DFT results

silver niobium sulfide (AgNbS2) [#194]; r2SCAN+rVV10; hole mass in the heaviest direction 2.45 mₑ; holes' distance to the next band at their edge 0.84 eV; electrons' least distance to the next band, among the states near their edge 0.92 eV; holes' least distance to the next band, among the states near their edge 0.47 eV; mean mass of the heavier carrier 1.44 mₑ; contrast between the electrons' and the holes' directions 1.5
CaCd2I4Br2 [Pmmn]; r2SCAN+rVV10; computed least direct gap 2.86 eV
2H-LiNbSe2; HSE06, on the structure from r2SCAN; electronic permittivity in HSE06 12.63
Nb5Au2Cd [P4/mmm]; r²SCAN; density 11.04 g/cm³; energy above competing phases 42 meV/atom; cohesive energy 5.11 eV/atom; states at Fermi level 0.83 per eV per atom
magnesium vanadium iron silicide (MgVFe4Si2) [#123]; r²SCAN; energy of formation -0.1 eV per atom
sodium dimolybdate [#64]; r2SCAN+rVV10; energy of formation -2.2 eV per atom [expt.: formation enthalpy = -2245.1 kJ/mol (298 K)]
Ca8Si19O40F12 [#1]; r²SCAN; computed least direct gap 5.04 eV
IrI3F2 [#12]; rev-vdW-DF2; density 6.86 g/cm³; energy above competing phases 38 meV/atom; states at Fermi level 0.32 per eV per atom
thallium barium iodide (Tl4BaI6) [#12]; r2SCAN+rVV10; energy of formation -1.0 eV per atom
HfZrB2O [#160]; r²SCAN; energy of formation -1.7 eV per atom
ZrIBr [#62]; r2SCAN+rVV10; mean electron mass 1.14 electron masses
tungsten iron germanide (WFeGe) [#216]; HSE06; computed least direct gap 1.79 eV
calcium magnesium silicide [#62]; r²SCAN; energy of formation -0.5 eV per atom
sodium silver cobalt fluoride (NaAg2CoF6) [#225]; r2SCAN+U; electronic permittivity 2.81; lowest optical vibration at Γ -129 cm⁻¹; highest vibration at Γ, with the longitudinal shift 655 cm⁻¹
LiNi2O4 [P2/m]; PBEsol, harmonic; lowest optical phonon at Γ (negative if imaginary) by PBEsol 182 cm⁻¹; highest phonon at Γ without the LO shift by PBEsol 634 cm⁻¹; lowest phonon among the waves that double the cell (negative if imaginary) by PBEsol -43 cm⁻¹; most imaginary phonon (negative, or 0 if there is none) by PBEsol -43 cm⁻¹; top of the phonon spectrum by PBEsol 649 cm⁻¹
LuYCBr2 [#156], temperature: 300, bands: hse06, carriers: electrons, doping: 19; derived from HSE06+D3 and from r2SCAN's bands fitted to HSE06's (with spin-orbit coupling); computed band gap with spin-orbit coupling 1.47 eV
sodium lithium tantalum sulfide (Na5Li4Ta3S12) [#13]; GW (G₀W₀@r2SCAN); computed band gap 3.0 eV
manganese arsenide (Mn3As2) [#11]; r2SCAN+rVV10; largest atomic moment 4.00 μB; magnetisation 0.00 T; lead of parallel spins over the best other order -398 meV per magnetic atom [expt.: Mn3As2 (C2/m): ordered moment = 4.48 μB (for Mn, give or take 0.13, the largest of four Mn sites, at 3 K, by neutron diffraction, on a powder), net moment = 0.198 μB/atom (in a field of 10 kOe, at a low temperature, by magnetometry, on a powder)]
mercury aluminum sulfide (HgAlS2) [#12]; r2SCAN, of the electrons alone, at long wavelengths; birefringence 0.548; refractive index 2.427
RuPSe [P21/c]; r²SCAN; mean electron mass 1.29 electron masses
yttrium copper silicide (YCuSi) [#194]; LDA; volume 18 Å³ per atom [expt.: volume = 18.49 Å³/atom (diffraction)]
rhombohedral lead scandium tantalate; HSE06; computed least direct gap 4.06 eV
HgXe3 [#194]; r2SCAN+D4; volume 75 Å³ per atom
lead tin fluoride (Pb2SnF6) [#27]; r2SCAN+rVV10 (remark: without LO-TO splitting); top optical phonon 439 cm⁻¹
Na3Lu2(PO4)3 [#15]; r2SCAN, of the electrons alone, at long wavelengths; refractive index 1.605; birefringence 0.026
barium magnesium telluride (BaMgTe2) [#26]; r2SCAN+rVV10; density 4.08 g/cm³; energy above competing phases 201 meV/atom; cohesive energy 3.64 eV/atom
lithium gold iodide (LiAuI2) [#22]; r2SCAN+rVV10; volume 33 Å³ per atom
lanthanum telluride (La4Te3) [#220]; r2SCAN+rVV10; computed band gap 0.0 eV
B33 HfPt [Cmcm]; isotropic Eliashberg theory in r2SCAN; superconducting temperature by isotropic Eliashberg theory 0.0 K
YPaIr2Ge4 [Immm]; r²SCAN; density 10.81 g/cm³; cohesive energy 5.84 eV/atom; states at Fermi level 0.383 per eV per atom
Lu-Y-Ru-Pt compound LuYRuPt [#216]; r²SCAN; density 11.91 g/cm³; energy above competing phases 52 meV/atom; cohesive energy 5.97 eV/atom; states at Fermi level 0.36 per eV per atom
RbAgTe [P4/nmm]; a calculation of effective masses (r2SCAN on HSE06+D3's structure, without spin-orbit coupling); hole mass in the lightest direction 0.44 mₑ; hole mass in the heaviest direction 28.72 mₑ; holes' distance to the next band at their edge 0.00 eV; electrons' least distance to the next band, among the states near their edge 0.33 eV; holes' least distance to the next band, among the states near their edge 0.00 eV